First-principles data

Measurements on ZnO0.5S0.5 (alloy) find a band gap of 2.6 eV (films by pulsed laser deposition and ALD). We ran B1WC on Zn2OS (Pmmn) and found that its calculated energy gap is 2.19 eV.

We ran rVV10 on C2H6IP (Pbca, orthorhombic) and found that its bulk modulus K is 10 GPa.

When Ir8Ge (I4/mmm) (+3% biaxial strain in the (110) plane) is calculated with MGGAC, the density of states within about 0.2 eV of the Fermi energy is 1.126 states/eV per atom.

When MgGeAl2In2O8 (Cm, monoclinic) is calculated with r²SCAN, the calculated energy gap is 2.18 eV.

When GaSe (P63/mmc) is measured, the volume is 24.24 Å³/atom (diffraction). We ran vdW-DF3-opt1 on gamma-gallium selenide (R3m, rhombohedral) and found that its volume is 24.3 A^3/atom.

When Cs2KMoBrCl5 (I4mm, tetragonal) is calculated with BLYP, the net magnetization is 0.30 Bohr magnetons per atom.

We ran r²SCAN on Ca2NiGe2 (C2/m, monoclinic) and found that its ΔH_f is -0.64 eV per atom.

We ran GGA-PBEsol on GaBN2 (P3m1, trigonal) (under biaxial strain of -2% in the (0001) plane) and found that its directionally averaged hole effective mass (harmonic mean) is 0.730 mₑ, its elastic strain energy is 12.14 meV per atom and its half-trace of the in-plane stress tensor (compression negative) is -11.52 GPa.